DFT results

compound, space group, system, lab value, functional, remark, volume per atom [A^3/atom]
VRe8, I4/mmm, -, -, PBEsol, -, 14.5
CaPbF6, R-3, -, -, PBEsol, -, 12.6
GaScN2, P-3m1, -, -, r2SCAN+D3(BJ), -, 12.1
TaNb2W3Al2, C2, -, -, PET-OMAD-S (machine-learned potential), -, 16.1
Ta3Cr2Mo4, P-3m1, +1.5% [1-100] uniaxial strain, -, SevenNet-l3i5 (machine-learned potential), -, 15.8
AuSnSb, F-43m, -, -, PET-MAD-S 1.6 (machine-learned potential), -, 26.0
Cr3Co, Pm-3n, +1.6% [001] uniaxial strain, -, LDA, doubtful, 10.7
CaYZn2Ga2, P-3m1, -1% equibiaxial strain in (0001), -, PET-MAD-S 1.6 (machine-learned potential), -, 20.7
CaAlGe, P-6m2, -, -, r2SCAN, -, 22.9
BiAlCl6, R-3, -, BiAlCl6 (P21/c): volume = 29.79 Å³/atom (diffraction), HSE06, -, 24.9
Hf2TiSSe5, P3m1, +0.5% equibiaxial strain in (0001), -, HSE06+D3, -, 24.2
CuRh2O4, Fd-3m, -, "CuRh2O4 (I41/amd): volume = 10.76 Å³/atom (295 K, diffraction)", PBEsol, -, 10.9
CsBr3, R-3m, -, -, r2SCAN, -, 59.2
Ag2Cr2SnS6, C2/m, "C2/m site ordering, fraction of unlike pairs = 33%", -, PBEsol, "doubtful: the cells may differ in a second way, such as a distortion that only some of them made, so their differences needn't come from the stated change", 19.8
Sr6N2BiSb, Fm-3m, -, -, PBEsol, -, 27.5
In6GaAsP2Sb4, Cm, -, -, SOGGA, -, 29.5
Nb3Co2NiSi3, P3m1, +1% [0001] uniaxial strain, -, r2SCAN, -, 15.1
InGaAl8As4P6, Pm, +0.75% equibiaxial strain in (001), -, r2SCAN, -, 22.1
LuKO2, R-3m, -, -, SevenNet-l3i5 (machine-learned potential), -, 17.8
Cd2SSe, Cccm, -, -, HSE06, -, 21.7
1T-PdSe2, -, -, PdSe2 (Pbca): volume = 21.20 Å³/atom (diffraction), PET-OMat-S (machine-learned potential), -, 20.7
Re2SSeTe2, P3m1, -, -, rVV10, -, 22.5
rutile TiO2, P42/mnm, -, volume = 10.38 Å³/atom (diffraction), GFN1-xTB (tight binding), -, 9.3
Fe6Co5Ni, Immm, -, -, MACE-MPA-0 (machine-learned potential), -, 11.7
AgAuNiSn, P3m1, at 5 GPa, -, AM05, -, 16.3
B6N5Sb, Cm, -, -, PET-OMAD-S (machine-learned potential), -, 8.8
Pt3Mn4, R3, -, -, PBEsol, not the ground state, 14.2
anti-La2O3-type Mg3N2, -, +1.5% equibiaxial strain in (11-20), -, TM, -, 11.6
La2CrRu3P4, P-4m2, -, -, MACE-MPA-0 (machine-learned potential), -, 17.1
Sc2Te3, Fddd, -, "volume = 29.41 Å³/atom (298 K, diffraction)", MACE-MPA-0 (machine-learned potential), -, 30.8
In2GaP2As, Cm, -, -, MACE-MPA-0 (machine-learned potential), -, 25.6
In4BNP4, R3m, -2.4% [0001] uniaxial strain, -, r2SCAN, -, 20.5